Calculated properties

r2SCAN+rVV10 predicts that polar orthorhombic (Pca21) HfO2 with Gd on 3.12% of the cation sites, Sc on 3.12% of the cation sites and compensating vacancies on 1.56% of the O sites (stress-free, one quasi-random Hf30GdScO63 cell) (remark: not checked against measurements) has a lattice constant a of 5.237 Å, a lattice constant b of 5.031 Å and a lattice constant c of 5.068 Å. GGA-PBEsol gives AuLi3 (Fm-3m) (remark: the lattice has imaginary phonons at 295 K in one or more functionals) a lattice constant a of 6.218 Å. When AuLi3 (Fm-3m) is measured, a = 6.302 Å (diffraction). DFT-LDA gives Ga-substituted wurtzite Al0.75Sc0.25N (16.7% cation-site substitution) ((0001) film at +3% biaxial strain, one quasi-random Al28Sc12Ga8N48 cell) (remark: not checked against measurements) a lattice constant a of 3.303 Å and a lattice constant c of 4.822 Å. r2SCAN+rVV10 predicts that polar orthorhombic (Pca21) ZrO2 with Ce on 6.25% of the cation sites ((111) film at -1% biaxial strain, one quasi-random Zr30Ce2O64 cell) (remark: not checked against measurements) has a lattice constant a of 5.261 Å, a lattice constant b of 5.074 Å and a lattice constant c of 5.099 Å. DFT-LDA predicts that rutile TiO2 with 2 La for Ti and 1 O vacancy in 8 formula units (lowest arrangement found, (001) film at +2% biaxial strain, space group P1, the ideal rutile cell's axes a ≤ b) (remark: not checked against measurements; the rutile cell is partly reconstructed) has a lattice constant a of 5.074 Å, a lattice constant b of 5.143 Å, a lattice constant c of 2.995 Å, a volume per formula unit of 38.03 Å³ and a largest deviation of a cell angle from 90° of 12.3 degrees. GGA-PBEsol gives perovskite SrTiO3 with 1 Sr vacancy and 1 O vacancy in 8 formula units (lowest arrangement found, stress-free, space group Cm, pseudocubic axes a ≤ b ≤ c) (remark: not checked against measurements) a lattice constant a of 3.884 Å, a lattice constant b of 3.884 Å, a lattice constant c of 3.887 Å, a volume per formula unit of 58.63 Å³ and a mean bond angle at the anions that join octahedra of 169.2 degrees. GGA-PBEsol gives Laves phase Cu3Mg2Si a lattice constant a of 4.9644 Å and a lattice constant c of 7.796 Å. As measured, it has a = 5, c = 7.87 Å (MgZn2 type (C14)). r2SCAN+rVV10 predicts that the polar Pca2₁ phase of Hf0.5Zr0.5O2 with 6.25 cat.% Ga and compensating vacancies on 1.56% of O sites ((001) film at -2% biaxial strain, one quasi-random Hf15Zr15Ga2O63 cell) (remark: not checked against measurements) has a lattice constant a of 5.139 Å, a lattice constant b of 4.926 Å and a lattice constant c of 5.125 Å. r²SCAN gives Mo2N (I41/amd) a lattice constant a of 4.254 Å and a lattice constant c of 7.929 Å. Experimentally, Mo2N (I41/amd) has a = 4.18, c = 4.016 Å (β, face-centred tetragonal, face-centred tetragonal cell, quenched). GGA-PBEsol predicts that zinc blende ZnO with uncompensated vacancies on 4.17% of the O sites (stress-free, Zn48O46 cell) (remark: not checked against measurements) has a lattice constant a of 4.519 Å. DFT-LDA predicts that wurtzite AlN co-doped with Mg (16.7% of cation sites) and Si (16.7% of cation sites) ((0001) film at -2% biaxial strain, one quasi-random Al32Mg8Si8N48 cell) (remark: not checked against measurements) has a lattice constant a of 3.038 Å and a lattice constant c of 5.015 Å. r2SCAN+rVV10 predicts that wurtzite AlN with Sc on 41.7% of the cation sites ((0001) film at -2% biaxial strain, one quasi-random Al28Sc20N48 cell) (remark: not checked against measurements) has a lattice constant a of 3.242 Å and a lattice constant c of 5.123 Å. DFT-LDA predicts that ZB AlN containing zirconium dopants on 6.25% of cation sites and compensating cation vacancies at a site fraction of 2.08% (stress-free, one quasi-random Al44Zr3N48 cell) (remark: not checked against measurements) has a lattice constant a of 4.382 Å. DFT-LDA gives ZB Al0.75Sc0.25N containing zirconium dopants on 6.25% of cation sites and compensating cation vacancies at a site fraction of 2.08% (stress-free, one quasi-random Al32Sc12Zr3N48 cell) (remark: not checked against measurements) a lattice constant a of 4.501 Å. r²SCAN gives layered hexagonal (held flat) GaN with La on 16.7% of the cation sites (stress-free, one quasi-random Ga40La8N48 cell) (remark: not checked against measurements) a lattice constant a of 3.430 Å and a lattice constant c of 5.119 Å. r²SCAN predicts that cation-deficient rocksalt AlN with 12.5% Si and 4.17% compensating vacancies on the cation sublattice (stress-free, one quasi-random Al40Si6N48 cell) (remark: not checked against measurements) has a lattice constant a of 4.018 Å. GGA-PBEsol gives halite-type GaN with yttrium replacing 8.33% of the host cations (stress-free, one quasi-random Ga44Y4N48 cell) (remark: not checked against measurements) a lattice constant a of 4.289 Å. GGA-PBEsol predicts that wurtzite GaN co-doped with Mg (16.7% of cation sites) and Nb (8.33% of cation sites) (stress-free, one quasi-random Ga36Mg8Nb4N48 cell) (remark: not checked against measurements) has a lattice constant a of 3.237 Å and a lattice constant c of 5.213 Å. r²SCAN gives Y-substituted GaN in the zinc blende structure, with an Y cation site fraction of 33.3% (stress-free, one quasi-random Ga32Y16N48 cell) (remark: not checked against measurements) a lattice constant a of 4.748 Å. r2SCAN+rVV10 gives Ge-substituted rutile TiO2 (1 Ge_Ti per 8-f.u. cell) ((001) film at -2% biaxial strain, space group C2/m, the ideal rutile cell's axes a ≤ b) (remark: not checked against measurements) a lattice constant a of 4.473 Å, a lattice constant b of 4.473 Å, a lattice constant c of 2.986 Å, a volume per formula unit of 29.87 Å³ and a largest deviation of a cell angle from 90° of 0.2 degrees. r²SCAN gives Cd3In (Pm-3m) (remark: the lattice has imaginary phonons at 295 K in one or more functionals) a lattice constant a of 4.4986 Å. r²SCAN gives Ir5Sn7 (I4mm) a lattice constant a of 8.580 Å and a lattice constant c of 6.501 Å. r²SCAN gives polar orthorhombic (Pca21) Hf0.5Zr0.5O2 with Er on 6.25% of the cation sites and compensating vacancies on 1.56% of the O sites ((001) film at -2% biaxial strain, one quasi-random Hf15Zr15Er2O63 cell) (remark: not checked against measurements) a lattice constant a of 5.171 Å, a lattice constant b of 4.964 Å and a lattice constant c of 5.172 Å. HSE gives wurtzite Al0.67Sc0.33N in which Ti replaces 2.08% of the cations and C replaces 2.08% of the anions (stress-free, one quasi-random Al31Sc16TiCN47 cell) (remark: not checked against measurements) a lattice constant a of 3.274 Å and a lattice constant c of 4.982 Å.